## MoW<sub>3</sub>Se<sub>3</sub>Te<sub>5</sub> [Pm], +1.6% uniaxial deformation along [010]
r²SCAN results
D(E) averaged from about 0.4 eV below to about 0.4 eV above E<sub>F</sub>: 0.223 states/eV per atom

## hexagonal ZnTe [P6<sub>3</sub>mc], (0001) in-plane biaxial strain of +1%, no out-of-plane cell relaxation
GGA-PBEsol results
theoretical smallest valence-to-conduction band gap at the same k-point: 0.979 eV
expt.: ZnTe (P63mc): band gap = 2.3 eV (nanostructure, micro-photoluminescence of single nanowires at room temperature)

## beta-AlGaO<sub>3</sub>, biaxially strained by +1.2% in the (010) plane
GGA-PBEsol results
theoretical band gap: 2.9 eV
expt.: AlGaO3 (alloy, R-3c): band gap = 6.45 eV (film, XPS energy-loss onset)

## SnSi3O8 [C2/m]
PBEsol+D3(BJ) results
theoretical smallest valence-to-conduction band gap at the same k-point: 3.144 eV

## ZrTi3O8 [Cm], +1.6% biaxial strain in the (100) plane
GFN1-xTB (tight binding) results
elastic strain energy: 3.060 meV per atom
average of the two in-plane principal stresses (tension taken as positive): 2.632 GPa

## KGeAsCl<sub>2</sub> [P-6m2], under 1.5 GPa
GGA-PBEsol results
V/N: 27 Å3/atom

## rock salt InN [Fm-3m], under 3 GPa
GGA-PBE results
V/N: 13 Å3/atom
expt.: InN (P63mc) at ambient pressure: volume = 15.39 Å³/atom (diffraction)

## Hf<sub>4</sub>Co<sub>4</sub>Si<sub>7</sub> [I4/mmm]
r²SCAN results
D(E) averaged from about 0.4 eV below to about 0.4 eV above E<sub>F</sub>: 0.400 states/eV per atom

## CuAu-I InAlAs<sub>2</sub>, biaxially strained by +1.2% in the (001) plane
HSE06@PBE results
theoretical band gap: 1.4 eV

## body-centered tetragonal ZnO
vdW-DF-cx results
Hill shear modulus: 38.20 GPa
Hill-averaged Young's modulus: 105.0 GPa
energy relative to zinc blende: 26.98 meV per atom
shear sound speed (polycrystalline): 2.671 km/s
Debye temperature (elastic): 385.3 K
expt.: ZnO (P63mc): shear modulus = 44.2 GPa, Young's modulus = 125 GPa (ceramic, approximate, extrapolated to zero porosity, ultrasonic velocity), transverse speed of sound = 2.84 km/s (293 K); ZnO (wurtzite, P63mc): Debye temperature = 416 K (extrapolated to 0 K)

## Co<sub>5</sub>Fe<sub>6</sub>WY [Imm2]
GGA-PBE results
lattice constant a: 4.658 Å
lattice parameter b: 8.404 Å
lattice parameter c: 8.453 Å

## In2GaAlS6 [No. 146]
MACE-MPA-0 (machine-learned potential) results
lowest ω<sub>opt</sub>(Γ) (< 0 if imaginary): 56.21 cm^-1

## Hf4AuAgAl6 [C2/m], +1% biaxial strain in the (001) plane
GGA-PBEsol results
longest center-to-vertex distance in the Ag coordination polyhedron: 2.634 Å
strain along the (001) plane normal: -0.593 %

## antifluorite Mg<sub>2</sub>Ge [Fm-3m], lattice parameters set to Mg<sub>2</sub>Si values
GGA-PBEsol results
average nearest-neighbor distance: 2.739 Å
avg. NN distance at the Ge site (8 neighbors): 2.739 Å

## V<sub>2</sub>Ti<sub>2</sub>Si<sub>3</sub>Ge [Pm], +2% uniaxial deformation along [010]
GGA-PBE results
D(E) averaged from about 0.2 eV below to about 0.2 eV above E<sub>F</sub>: 0.750 states/eV per atom
elastic strain energy: 2.821 meV per atom
uniaxial stress (tension positive): 3.140 GPa

## AlSc<sub>2</sub>YN<sub>4</sub> [Cm], biaxially strained by +1.5% in the (100) plane
r²SCAN+rVV10 results
m<sub>h</sub>* (harmonic average over directions): 0.468 m_0

## MgCd4ZnS6 [P3m1]
vdW-DF2 results
electron band mass: 0.16 m_0

## TaFeSr<sub>2</sub>O<sub>6</sub> [P4/mmm]
r²SCAN results
net spin moment: 0.5 Bohr magnetons per atom

## Al<sub>4</sub>Ta<sub>3</sub>Nb [Pmmm]
GGA-PBE results
ρ: 9.187 g/cc
average nearest-neighbor distance: 2.827 Å
lattice constant a: 3.779 Å
lattice parameter b: 4.207 Å
lattice parameter c: 8.456 Å
avg. NN distance at the Al site (4 neighbors): 2.827 Å

## SnCdSeTe [R3m], on the lattice of SnZnSeTe
GGA-PBEsol results
average nearest-neighbor distance: 2.840 Å
avg. NN distance at the Cd site (6 neighbors): 2.849 Å

## rock salt CsCl
PET-OMat-S (machine-learned potential) results
compression modulus: 13 GPa
expt.: CsCl (CsCl structure, Pm-3m): bulk modulus = 18 GPa (298 K, adiabatic)

## PdNi<sub>2</sub>Co [I-4m2], lattice parameters set to CoNi<sub>2</sub>Cu values
GGA-PBEsol results
D(E) averaged from about 0.2 eV below to about 0.2 eV above E<sub>F</sub>: 1.084 states/eV per atom
average Fermi velocity: 3.002 10⁵ m/s
DOS spin polarization near E<sub>F</sub>: -68.70 %
maximum atom-resolved spin moment: 1.707 μ_B
ħω_p (directional average): 6.327 eV
in-plane Drude plasma frequency: 6.518 eV

## B2 HfRu
DFT-LDA results
C44: 85.51 GPa
Hill-averaged Poisson ratio: 0.301
v<sub>L</sub> (polycrystal): 5.041 km/s
shear sound speed (polycrystalline): 2.689 km/s
Debye temperature (elastic): 354.2 K

## TiWS<sub>2</sub>Se<sub>2</sub> [P3m1], under 6 GPa
LDA (VWN) results
D(E) averaged from about 0.2 eV below to about 0.2 eV above E<sub>F</sub>: 0.322 states/eV per atom